Simulation summary

Calculations on trigonal NbMo₃S₇Se in P3m1, No. 156 (-1% biaxial strain in the (0001) plane) with PBE+D3(BJ) yield an electronic density of states near the Fermi level (within about 0.4 eV) of 0.189 states/eV per atom.
With r²SCAN, we obtain for orthorhombic Lu₂Ni₃Si₅ in Ibam, No. 72 (+1% uniaxial strain along [010]) an electronic density of states near the Fermi level (within about 0.4 eV) of 0.257 states/eV per atom.
With r²SCAN, we obtain for hexagonal Fe₇Ge₄ in P-6m2, No. 187 an electronic density of states near the Fermi level (within about 0.4 eV) of 0.582 states/eV per atom, a spin polarisation in the vicinity of the Fermi level of -41.40 % and a maximum spin magnetic moment on a single atom of 2.780 μ_B.
Calculations on tetragonal Cu₂NiO₃ in P4₂/mmc, No. 131 (+2.4% uniaxial strain along [110], other dimensions held) with LDA yield an electronic density of states near the Fermi level (within about 0.4 eV) of 0.609 states/eV per atom, an E_strain of 3.552 meV per atom and a uniaxial stress (tension positive) of 4.504 GPa.
Calculations on Pt3Pd4NiSi8 in Pm (+3% uniaxial strain along [100]) with WC yield an electronic density of states near the Fermi level (within about 0.4 eV) of 0.257 states/eV per atom.
In the lab, CoPt (P4/mmm) shows an ordered moment of 1.7 μB (for Co, on a powder). Calculations on fct CoPt (spins alternating (100) planes) with PBEsol yield an electronic density of states near the Fermi level (within about 0.4 eV) of 1.545 states/eV per atom, a maximum spin magnetic moment on a single atom of 1.657 μ_B and an energy relative to the ferromagnetically initialized state of 101.8 meV per Co atom.
Calculations on C14 ZrOs₂ with PBE yield an electronic density of states near the Fermi level (within about 0.4 eV) of 0.921 states/eV per atom.
With MS2, we obtain for monoclinic W₃ReO₁₂ in Cm, No. 8 (at 5 GPa) an electronic density of states near the Fermi level (within about 0.4 eV) of 0.115 states/eV per atom.
With rev-vdW-DF2, we obtain for rhombohedral SnPt₂Sb₂Te₆ in R3m, No. 160 an electronic density of states near the Fermi level (within about 0.4 eV) of 0.476 states/eV per atom.
With WC, we obtain for orthorhombic Ni₂Ge in Pnma, No. 62 (-3% biaxial strain in the (100) plane, other dimensions held) an electronic density of states near the Fermi level (within about 0.4 eV) of 0.433 states/eV per atom, an E_strain of 34.15 meV per atom and a mean in-plane normal stress in the tension-positive convention of -16.61 GPa.
Calculations on PbSiGe2 in Cm with revPBE yield an electronic density of states near the Fermi level (within about 0.4 eV) of 0.179 states/eV per atom.
With LDA, we obtain for tetragonal NiMn in P4/mmm, No. 123 (remark: doubtful: the run may have ended in a false, metastable or unconverged electronic or spin state) an electronic density of states near the Fermi level (within about 0.4 eV) of 1.181 states/eV per atom and a maximum spin magnetic moment on a single atom of 2.154 μ_B.
With r²SCAN, we obtain for WMo3N4 in P-6m2 an electronic density of states near the Fermi level (within about 0.4 eV) of 0.369 states/eV per atom.
When NiO (Fm-3m) is measured, the ordered moment is 1.9 μB (for Ni). With PBE+rVV10L, we obtain for rock-salt NiO (remark: not the ground state) an electronic density of states near the Fermi level (within about 0.4 eV) of 0.566 states/eV per atom, a spin polarisation in the vicinity of the Fermi level of -13.26 % and a maximum spin magnetic moment on a single atom of 1.485 μ_B.
With r²SCAN+D3(BJ), we obtain for Nb2WMoSe8 in Pmm2 an electronic density of states near the Fermi level (within about 0.4 eV) of 0.439 states/eV per atom.
With PBEsol, we obtain for hexagonal KCo₂In₉ in P6/mmm, No. 191 (+3% biaxial strain in the (10-10) plane, other dimensions held) an electronic density of states near the Fermi level (within about 0.4 eV) of 0.383 states/eV per atom, an E_strain of 13.62 meV per atom and a mean in-plane normal stress in the tension-positive convention of 3.294 GPa.
With LDA, we obtain for tetragonal Hf₅Nb₃C₈ in P4/mmm, No. 123 (-1.5% biaxial strain in the (100) plane) an electronic density of states near the Fermi level (within about 0.4 eV) of 0.247 states/eV per atom.
With PBEsol, we obtain for monoclinic ordered Hf₀.₅Ti₀.₅N in C2/m, No. 12 (C2/m order) an electronic density of states near the Fermi level (within about 0.4 eV) of 0.380 states/eV per atom.
Calculations on orthorhombic ordered ZnGa₁.₇₅Al₀.₂₅ in Amm2, No. 38 (on the lattice of Au4Ga7Al) with WC yield an electronic density of states near the Fermi level (within about 0.4 eV) of 0.345 states/eV per atom.
With PBEsol, we obtain for orthorhombic Pb₃ZrNb₂O₉ in Cmmm, No. 65 (on the lattice of Pb3ZrTi2O9) an electronic density of states near the Fermi level (within about 0.4 eV) of 0.300 states/eV per atom.
Calculations on Cr3Nb2WN6 in Cmmm (on the lattice of Ti3Nb2WN6) with PBEsol yield an electronic density of states near the Fermi level (within about 0.4 eV) of 0.534 states/eV per atom, a spin polarisation in the vicinity of the Fermi level of 7.18 % and a maximum spin magnetic moment on a single atom of 2.241 μ_B.
With LDA, we obtain for tetragonal YB₄ in P4/mbm, No. 127 an electronic density of states near the Fermi level (within about 0.4 eV) of 0.108 states/eV per atom.
Calculations on hexagonal Mg₁₀InPb in P-62m, No. 189 with LAK yield an electronic density of states near the Fermi level (within about 0.4 eV) of 0.403 states/eV per atom.
With PBEsol, we obtain for RhCu3Al8 in C2 an electronic density of states near the Fermi level (within about 0.4 eV) of 0.362 states/eV per atom.